First-principles data

compound; symmetry; case; measured; method; remark; result
marcasite-type ruthenium diarsenide (100) surface; -; 13.6 Å thick; bulk RuAs2 (Pnnm): band gap 0.8 eV; HSE06 hybrid DFT; doubtful: the step to a band edge, which was taken from another method's bands, may not hold here; theoretical band gap 0.00 eV
orthorhombic TiSi2O6; C222, #21; -; -; DFT (PBE); -; volume 16.1 Å³ per atom
TaWO3; Cm; -; -; DFT (PBEsol); -; volume 11.1 Å³ per atom
TiMoN2; P-3m1; -; -; DFT (PBEsol); -; volume 9.6 Å³ per atom
corundum-type Ti2O3; R-3c; (0001) surface, 4.7 Å film; Ti2O3 (R-3c): work function 3.9 eV (single crystal, (10-12) face, UHV cleaved); r2SCAN meta-GGA; -; work function 3.16 eV
trigonal SrCd2As2; P-3m1, #164; -; a = 4.46, c = 7.42 Å; r2SCAN meta-GGA; -; "lattice constant a 4.483 Å; lattice constant c 7.456 Å"
monoclinic AlAsN2O (010) surface; Cc, #9; 11.6 Å thick; -; HSE06@PBE; -; theoretical smallest direct gap 3.649 eV
rhombohedral ordered GaAs0.8Sb0.2; R3m, #160; -; -; MACE-MPA-0 (machine-learned potential); -; formation energy -0.29 eV per atom